r2SCAN predicts that beta-Ca<sub>2</sub>SiO<sub>4</sub> in P2<sub>1</sub>/c, No. 14 has a volume of 12.3 Å³/atom. As measured, it has a volume of 12.32 Å³/atom (diffraction).
r2SCAN predicts that GdCoGe<sub>3</sub> in I4mm, No. 107 has a volume of 17.6 Å³/atom.